DFT results

AlGaV2O8 (C2/m) by r²SCAN -> formation energy -2.59 eV per atom
anticotunnite lithia, -0.5% uniaxial strain along [010] by rigid-ion Morse (force field) -> atomic volume 7.7 Å³/atom; vs expt.: unstrained Li2O (Fm-3m): volume = 8.26 Å³/atom (diffraction)
Y2In2GaN5 (R-3m), -2.25% biaxial strain in the (10-10) plane by r2SCANh -> calculated minimum direct band gap 2.628 eV, strain energy per atom 13.43 meV atom⁻¹, average of the two in-plane principal stresses (tension taken as positive) -8.053 GPa
Ti4TaCo3 (P4/mmm), +1.6% uniaxial strain along [110], other dimensions held by r²SCAN -> mean NN distance 2.595 Å, shortest Ti–X distance (X in the first shell) 2.536 Å, distance from Ti to its farthest first-shell neighbor 3.020 Å
Cu3Y3SeS5 (P31m) by GGA-PBEsol -> orientationally averaged effective hole mass (harmonic average) 0.281 m_e, C11 65.26 GPa, C12 47.60 GPa, C13 52.03 GPa, C33 56.66 GPa
Cu3Sn (Pm-3m) by r²SCAN (remark: without LO-TO splitting) -> highest optical phonon frequency at Γ 203 cm^-1
MoCl6 (P-31m), at 0.5 GPa by HSE06+D3 -> atomic volume 25.6 Å³/atom
CaZn2Al2 (P4/nmm) by BEEF-vdW -> formation energy -0.24 eV per atom
Si5C3 (R3m) by MACE-MPA-0 (machine-learned potential) -> atomic volume 12.2 Å³/atom
Al3Y2GaN6 (P-6m2) by r²SCAN -> orientationally averaged effective hole mass (harmonic average) 1.389 m_e
NaLiSe (P4_2/mmc) by SCAN+rVV10 -> formation energy -1.28 eV per atom
zinc-blende cadmium(II) telluride by AFQMC -> atomic volume 34.3 Å³/atom; vs expt.: volume = 34.01 Å³/atom (diffraction)
MgTl2SiSe4 (I-42m) by PET-OMat-S (machine-learned potential) -> atomic volume 27.8 Å³/atom
SrCa2Ga4 (Immm), +2.4% biaxial strain in the (001) plane by PET-OMAD-S (machine-learned potential) -> atomic volume 26.1 Å³/atom
HfSiO4 (I41/amd), +1.5% uniaxial strain along [001] by PBEsol+SOC (remark: without LO-TO splitting) -> highest optical phonon frequency at Γ 993 cm^-1; vs expt.: unstrained HfSiO4 (I41/amd): highest zone-centre phonon = 1022 cm⁻¹ (powder, Raman spectroscopy)
Sr2Cd4AlInSi2 (C2), on the lattice of Sr2Zn4AlInSi2 by HSE -> calculated energy gap 0.00 eV
BaCa (P6_3/mmc), on the lattice of BaSr by GGA-PBEsol -> ρ0λ within the basal plane 32.68 10⁻¹⁶ Ω m², ρ0λ along c 29.22 10⁻¹⁶ Ω m²
AgZn2AlS4 (I-42m) by vdW-DF-cx -> calculated minimum direct band gap 2.029 eV
K2LiAgThO4 (Cm) by GGA-PBEsol -> lowest q = 0 optical phonon frequency ν_opt (minus sign if imaginary) 68.58 cm^-1, relative permittivity εr (electronic contribution, averaged over directions) 3.979, long-wavelength index of refraction (isotropic average) 1.995
Ca2Zn4AlGa3 (C222) by r²SCAN -> atomic volume 18.8 Å³/atom
Au4AgIn (C2/m), +1.6% uniaxial strain along [001] by PET-OMAD-S (machine-learned potential) -> atomic volume 17.6 Å³/atom
MnMg3Se4 (P-42m) by r²SCAN -> calculated energy gap 2.85 eV
Ba5SrZn2 (I4/mmm) by GGA-PBEsol -> aggregate compressional wave velocity VP 2.520 km s⁻¹, polycrystalline transverse sound velocity 1.525 km s⁻¹, Debye characteristic temperature from elastic data 142.3 K
VTaCSe2 (P3m1) by r2SCAN+D3(BJ) -> formation energy -0.83 eV per atom